r2SCAN meta-GGA gives the (010) monoclinic HfSnO4 surface in No. 14 (film 7.2 angstroms in thickness) an E_vac − E_VBM of 8.05 eV.
DFT (PBE) gives a neutral Zr-on-Nb antisite in ZrNbO4 in P-4m2 (24-atom cell, from the pure elements) (remark: doubtful: it includes the strain energy of another functional's geometry) an energy of formation of -3.29 eV.
PBE+rVV10L predicts that monoclinic MgP2TiS6 in No. 5 (remark: not the ground state) has a net magnetic moment μ of 0.17 μ_B/atom.
DFT (PBE) predicts that neutral tin on the silicon site (SnSi) in orthorhombic SiSn in No. 44 (simulation box of 32 atoms) (remark: doubtful) has a maximum atomic displacement in the host lattice of 0.212 Å.
DFT (PBE) predicts that a neutral missing selenium atom (VSe) (site 1 of 2) in trigonal Cd3S2Se in No. 156 (36-atom cell, μi = μi(pure element)) has an energy of formation of 2.56 eV.
HSE06 hybrid DFT predicts that monoclinic ScInN2 in No. 8 has a calculated bandgap energy of 2.62 eV.
HSE06@PBE predicts that the (100) rutile MgF2 surface in No. 136 (film 7.0 angstroms in thickness) has a calculated bandgap energy of 8.57 eV. In the lab, bulk MgF2 (P42/mnm) shows a band gap of 12.2 eV.
PBE+D3(BJ) predicts that the (110) chalcopyrite-type ZnGeP2 surface (film 5.8 angstroms in thickness) has an E_vac − E_VBM of 5.40 eV.
PET-OMat-S (machine-learned potential) predicts that the (010) monoclinic PdNi3Si4 surface in No. 11 (film 5.1 angstroms in thickness) has a surface energy σ of 1.46 J/m².
DFT (PBEsol) gives a (11-20)-oriented film of SrLa (about 8 Å thick, with calcium in place of the outermost strontium) an average DOS within approximately ±0.2 eV of the Fermi level of 1.875 states/eV per atom.
r2SCAN meta-GGA predicts that MnCr2O4 in F-43m has a largest on-site spin moment of 3.974 μ_B.
DFT (PBE) gives the (010) monoclinic GeSiO4 surface in No. 9 (film 4.4 angstroms in thickness) a surface energy σ of 0.45 J/m².
DFT (PBE) gives neutral oxygen at an interstitial site (O(i)) in triclinic SiGe in No. 1 (32-atom supercell, Si-rich conditions) (remark: doubtful: it includes the strain energy of another functional's geometry) an energy of formation of -2.65 eV.
DFT (PBE) gives the (11-20) rhombohedral InGaAsSb surface in No. 160 (film 4.4 angstroms in thickness) an electron affinity of 3.77 eV.
DFT (PBEsol) gives a neutral missing aluminum atom (VAl) in rhombohedral Mg2InAl3O8 in No. 166 (28-atom cell, μi = μi(pure element)) an energy of formation of 11.74 eV.
DFT (PBE) gives the (001) monoclinic YNbO4 surface in No. 13 (film 10.5 angstroms in thickness) an E_vac − E_VBM of 7.01 eV.
r2SCAN meta-GGA gives the (001) cubic Cu surface in No. 225 (film 7.1 angstroms in thickness) an E_vac − EF of 4.58 eV. In the lab, the (001) surface of Cu (Fm-3m) shows a work function of 4.6 eV (single crystal, (001) face).
MS2 gives the (110) cubic CdSe surface in No. 216 (film 11.0 angstroms in thickness) an E_vac − E_VBM of 5.83 eV. As measured, CdSe (phase not stated) has an ionisation energy of 6.62 eV (single crystal, (110) face, 1x1 surface).
r2SCAN meta-GGA predicts that orthorhombic Fe3CoB2 in No. 42 (+1.6% (010) epitaxial strain, {110} in tetragonal indexing) has an average DOS within approximately ±0.4 eV of the Fermi level of 0.549 states/eV per atom, a spin polarisation of the electronic states near the Fermi level of -43.27 % and a largest on-site spin moment of 2.334 μ_B.
DFT (PBEsol) gives HfZrC2 in R-3m an atomic volume of 12.5 Å³ per atom.
r2SCAN meta-GGA predicts that the (001) rock salt ThSb surface (film 15.7 angstroms in thickness) has a surface energy σ of 0.65 J/m².
optB88-vdW predicts that the (001) surface of ZnSb2 in Pa-3 (16.4 Å film) has an average DOS within approximately ±0.2 eV of the Fermi level of 0.409 states/eV per atom.
WC gives tungsten substituting for tantalum (WTa) in double perovskite Ba2YTaO6 in No. 225 (substituted fraction x = 1/4) a calculated widest band gap in the vicinity of the Fermi level of 2.747 eV and a calculated electronic gap between occupied and empty levels of 0.000 eV. As measured, undoped Ba2YTaO6 (Fm-3m) has a band gap of 4.6 eV (powder, diffuse reflectance).
HSE06@PBE predicts that the (100) orthorhombic SnSiO4 surface in No. 31 (film 5.9 angstroms in thickness) has an electron affinity of 5.79 eV.